DFT results

| formula | symmetry | system | measured | method | remark | result |
|---|---|---|---|---|---|---|
| potassium molybdate(VI) | C2/m | - | formation enthalpy -1497.9 kJ/mol, or -2.2178 eV/atom | r2SCAN+rVV10 | - | ΔH_f -2.3 eV per atom |
| MgZnTeS | P3m1 | - | - | r2SCAN | - | volume 26 Å³/atom |
| sigma-phase Nb₂Al | - | - | resistivity 135 μΩ cm (293 K) | phonons alone in r2SCAN, at 300 K | - | electron λ_mfp (300 K, r2SCAN, any SOC correction applied) 2.2 nm; ρ_ph(300 K) 122.99 μΩ cm |
| VCo | Cmmm | no spin | - | r2SCAN | - | ΔH_f 0.0 eV per atom |
| HfNi₂Si₃ | I4/mmm | - | - | r2SCAN | - | bulk modulus K 139 GPa |
| KScH₂As₂O₈ | C2/c | - | - | r2SCAN+rVV10 | - | modulus of elasticity in shear 27 GPa; Young's modulus E 69 GPa |
| CdBe₄Te₅ | I4̄m2 | - | - | r2SCAN | - | modulus of elasticity in shear 32 GPa; Young's modulus E 81 GPa |
| BaBS3 | P21/c | - | - | r2SCAN | - | magnetic moment per atom 0.0 μB per atom |
| Sr4Ta6O19 | I23 | - | - | r2SCAN+rVV10 | - | ΔH_f -3.3 eV per atom |
| CdGa₄Sb₄Se | R3m | - | - | r2SCAN+rVV10 | - | magnetic moment per atom 0.0 μB per atom |
| montroydite (mercury oxide) | - | - | volume 16.07 Å³/atom (diffraction) | r2SCANh | - | volume 17 Å³/atom |
| In2AlN3 | Cmc21 | - | - | PBEsol | - | magnetic moment per atom 0.0 μB per atom |
| HfZr₅N₆ | C2/m | compare: mixture | - | PBEsol against the same mixture relaxed again | - | ΔE vs. competing-phase mixture (PBEsol) 11 meV per atom |
| Ti₄InC₂ | Cmcm | - | - | r2SCAN | - | modulus of elasticity in shear 103.1 GPa; Young's modulus E 256 GPa |
| imiterite (Ag2HgS2) | P21/c | (001) surface | - | r2SCAN+rVV10 | perhaps lowered by a distortion | γ_surf 0.5 J/m^2 |
| Ni3Mo2O8(TeO3) | C2/m | - | - | r2SCAN+U, with HSE06's ε∞ | - | maximum zone-center phonon frequency with LO-TO splitting 984 cm⁻¹ |
| AgUF6 | P42/m | - | - | r2SCAN+U | - | volume 15 Å³/atom |
| DyVO3 | Pnma | - | - | r2SCAN+U | - | volumetric mass density 7.72 g/cm3; E_hull (compound itself excluded from the hull) -59 meV per atom |
| Tl₂Ti₂O₅ | C2/m | temperature: 300, mass of: Tl, mass: 85.5 | - | Boltzmann equation in r2SCAN, with Tl's mass set to 85.5 | - | mean relative phonon linewidth at 300 K (BTE, r2SCAN, one element's mass changed) 10.98 % |
| Ti₃ZnB₄ (001) surface | Pmmm | - | - | r2SCAN | - | γ_surf 2.1 J/m^2 |
| Ho₃Ni₆In₂ | Im3̄m | - | - | r2SCAN | - | plasma energy ħω_p (r2SCAN) 2.20 eV; ρ(300 K) for 8 nm × 8 nm wire from r2SCAN 123.9 μΩ cm; electrical resistivity due to phonon scattering at 77 K, calculated with Ziman's formula and the r2SCAN functional 16.71 μΩ cm; Drude transport lifetime τ_tr at T = 300 K 11.3 fs; temperature coefficient of the phonon-limited resistivity at 300 K in r2SCAN 0.350 % per K; maximum-to-minimum directional resistivity ratio from the r²SCAN functional 1.00 |
| hafnium carbodiimide | Pbcn | - | - | a fit to the RPA's screening (on r2SCAN's bands) | - | inverse screening radius 1.23 Å⁻¹ |
| CoFeO(PO4) | Pnma | - | - | r2SCAN+U | - | MFP above which phonons contribute half of κ_L at 300 K from the Boltzmann transport equation with r²SCAN+U 20.7 nm; four-phonon scattering fraction for heat-carrying modes at 300 K from the Boltzmann transport equation with r2SCAN+U 11.3 % |
| Sr₃AlAs₃ | Cmce | - | - | r2SCAN | - | theoretical minimum direct energy gap 1.32 eV |
| TlBi₂Te | P4/mmm | - | - | r2SCAN+rVV10 | - | bulk modulus K 47 GPa |
| Y3Se3S | I4132 | compare: mixture | - | LDA | - | LDA equilibrium volume 24.34 Å³/atom; E_form calculated within the LDA -2.003 eV per atom |
| TiGeO₃ | R3̄ | - | - | r2SCAN | - | volumetric mass density 3.86 g/cm3; E_hull (compound itself excluded from the hull) 94 meV per atom; cohesive energy 5.86 eV per atom |
| Tc₂N | P6₃/mmc | - | - | r2SCAN+rVV10, from the optical spectrum | - | intraband plasma frequency 5.41 eV |
| NaGeIO6 | P312 | - | - | Boltzmann equation in r2SCAN | - | off-diagonal share of the lattice thermal conductivity at 300 K from r2SCAN Boltzmann transport 1.61 %; highest-to-lowest directional ratio of lattice thermal conductivity κ_l at 300 K obtained by solving the BTE with r2SCAN force constants 9.22; worst-direction phonon thermal conductivity k_ph at 300 K (Boltzmann transport, r2SCAN) 1.72 W m-1 K-1; ⟨Γ/ω⟩ (phonon BTE, r2SCAN, 300 K) 1.44 %; BTE-calculated mean phonon thermal conductivity κ_ph at 300 K using the r²SCAN functional 11.12 W m-1 K-1; r2SCAN orientationally averaged lattice thermal conductivity κ_lat for 20 nm grains at 300 K 4.11 W m-1 K-1 |
| AgCuHgGeTe₄ | I4̄ | temperature: 300 | - | Boltzmann equation in the hybrid HSE06 | - | average κ_L at 300 K (HSE06, BTE) 1.37 W m-1 K-1; smallest eigenvalue of κ_lat (HSE06, phonon BTE, T = 300 K) 1.36 W m-1 K-1; ratio of κ_L along the most conductive direction to that along the least conductive at 300 K (Boltzmann transport, HSE06) 1.03; mode-averaged phonon linewidth normalized by frequency at 300 K with the HSE06 hybrid functional 4.2 %; proportion of κ_lat carried by interband phonon tunnelling at 300 K in HSE06 5.60 % |
| HfNb2C2 | Immm | - | - | r2SCAN | - | volumetric mass density 9.28 g/cm3; E_hull (compound itself excluded from the hull) 45 meV per atom; cohesive energy 7.63 eV per atom; N(E_F) 0.27 per eV per atom |
| ordered Mg₀.₂Zn₀.₈O | P3m1 | - | - | r2SCAN | - | r2SCAN-BTE κ_l ∥ a at 300 K 35.78 W m-1 K-1; κ_L along b at 300 K (r2SCAN, phonon BTE) 35.78 W m-1 K-1; r2SCAN BTE lattice thermal conductivity along c at 300 K 19.00 W m-1 K-1; r2SCAN BTE mean free path Λ_50 at 50% thermal conductivity accumulation at 300 K 76.7 nm; isotopically pure average lattice thermal conductivity at 300 K (r2SCAN, BTE) 33.07 W m-1 K-1; proportion of heat-carrying phonon scattering due to four-phonon interactions in an r2SCAN BTE calculation at 300 K 9.1 % |